| formula | space group | functional | remark | ΔHf [eV atom⁻¹] | measured |
|---|---|---|---|---|---|
| In2Al3P2Sb3 | R3m | hybrid DFT (HSE06) | - | -0.29 | - |
| ScNbC2 | R-3m | AM05 | - | -0.67 | - |
| CaMg2Al2Se6 | P1 | optB86b-vdW | doubtful: it includes the strain energy of another functional's geometry | -1.14 | - |
| VGeW | I4mm | RPA@r²SCAN | - | -0.04 | - |
| Sn3Te2Se | R32 | PET-OMat-S (machine-learned potential) | - | -0.22 | - |
| Y2HfN3 | P-3m1 | DFT (PBEsol) | - | -1.90 | - |
| LuSeH | P-6m2 | DFT (PBEsol) | - | -1.43 | - |
| lithium hexafluorophosphate | Fm-3m | r²SCAN+SOC | - | -2.95 | LiPF6 (R-3): formation enthalpy -2296 kJ/mol (298.15 K) |
| Lu2Sc2InN5 | R3m | r²SCAN+D3(BJ) | - | -1.75 | - |
| ScAgZnSn | Pmmm | DFT (PBEsol) | - | -0.38 | - |
| bismuth niobate | P2/c | hybrid DFT (HSE06) | - | -2.12 | - |
| Mn5Ga | Cmmm | optB88-vdW | doubtful: it includes the strain energy of another functional's geometry | -0.04 | - |